Calculated properties

According to PBE, Li$_{3}$BiO$_{4}$ [P2/c, No. 13] has a ρ of 5.73 g/cm3, an energy relative to competing phases of -30 meV per atom and an E$_{coh}$ of 4.01 eV atom⁻¹.
According to r2SCAN+U, FeRuBr$_{6}$ [P312, No. 149] has a volume of 29.2 A^3/atom.
According to r2SCAN+rVV10, Mg$_{2}$PbP$_{2}$ [P-3m1, No. 164] has an E$_{form}$ of -0.53 eV atom⁻¹.
At the r2SCAN level, Cu2Mn2GeTe4 [Fmm2] shows a volume of 27.4 A^3/atom.
At the r2SCAN+rVV10 level, Mn7Sb2S10 [C2] shows a site magnetic moment (max.) of 4.10 Bohr magnetons, a saturation magnetisation μ_0M_s of 0.00 T and an E(lowest non-FM order) − E(FM) of -193 meV per magnetic atom.
According to r2SCAN, CuGeO3 [P21/c] (remark: the magnetic order is undecided) has a magnetic moment of 0.00 μB per atom.
At the PBEsol+DMFT at 600 K with a fixed double counting level, Mn$_{3}$InB [Pm-3m, No. 221] (double counting: fixed, kelvin: 600) shows a percentage of magnetic-ion-derived states at the poorer edge of the DMFT gap E$_{g}$, reported as 0 if E$_{g}$ is zero or set by a wide band of 0.0 %.
According to r2SCAN, Cs$_{2}$Pd$_{3}$Bi$_{7}$ [P6mm, No. 183] has a magnetic moment of 0.00 μB per atom.
At the r2SCAN level, K2NO3Rb [No. 108] shows an E$_{form}$ of -1.05 eV atom⁻¹.
According to r2SCAN, MoRuB$_{4}$ [Pmmn, No. 59] has an E$_{form}$ of -0.36 eV atom⁻¹.
At the r2SCAN level, Ta$_{3}$Ni$_{3}$SiB$_{2}$ [P-62m, No. 189] shows a ρ of 12.12 g/cm3, an energy relative to competing phases of 102 meV per atom, an E$_{coh}$ of 6.70 eV atom⁻¹ and a density of states at the Fermi energy of 0.31 per eV per atom.
At the r2SCAN+rVV10 level, NaLi2Ac3P4 [R-3m] shows a ρ of 5.70 g/cm3 and an E$_{coh}$ of 4.35 eV atom⁻¹.
In the lab, RbHgF3 (Pm-3m) shows a volume of 17.86 Å³/atom (diffraction). At the r2SCAN+rVV10 level, RbHgF3 [C2/m] shows a volume of 19.0 A^3/atom.
According to r2SCAN, Au$_{2}$HgIn$_{2}$Sn [R3m, No. 160] has a magnetic moment of 0.00 μB per atom.
According to r2SCAN, TaVMn [Amm2, No. 38] has an E$_{form}$ of -0.15 eV atom⁻¹.
At the HSE06 level, SrB$_{2}$O$_{3}$F$_{2}$ [P6$_{3}$cm, No. 185] shows a magnetic moment of 0.00 μB per atom.
According to r2SCAN, ZrFe$_{2}$Si$_{2}$ [I4/mmm, No. 139] (without spin polarization) has a shear modulus of 102 GPa and an E of 261 GPa.
According to r2SCAN, Pd3SeS3Cl2 [Cm] has an E$_{form}$ of -0.44 eV atom⁻¹.
According to r2SCAN+U, Rb$_{4}$MnF$_{6}$ [I4/mmm, No. 139] has a site magnetic moment (max.) of 4.21 Bohr magnetons, a saturation magnetisation μ_0M_s of 0.00 T and an E(lowest non-FM order) − E(FM) of -25 meV per magnetic atom.
At the r2SCAN+rVV10 level, Cs$_{2}$CuF$_{4}$ [P2$_{1}$/c, No. 14] shows a calculated lowest direct bandgap of 2.45 eV.
According to r2SCAN, Ac$_{2}$AgIn [Fm-3m, No. 225] has an E$_{form}$ of -0.42 eV atom⁻¹.
Measurements on Fe2O(PO4) (Pnma) find an ordered moment of 4.22 μB (for Fe, the larger of two iron sites, at 12.1 K). According to PBE0, Fe2O(PO4) [C2/c] has a site magnetic moment (max.) of 3.97 Bohr magnetons and a saturation magnetisation μ_0M_s of 0.00 T.
According to r2SCAN, LuCoGa [P-62m, No. 189] has a site magnetic moment (max.) of 1.02 Bohr magnetons, a saturation magnetisation μ_0M_s of 0.00 T and an absolute DOS spin polarization at E$_{F}$ of 0.0 %.
According to r2SCAN+U, TlFeCrO$_{5}$ [Ima2, No. 46] has a site magnetic moment (max.) of 3.66 Bohr magnetons, a saturation magnetisation μ_0M_s of 0.00 T and an E(lowest non-FM order) − E(FM) of -196 meV per magnetic atom.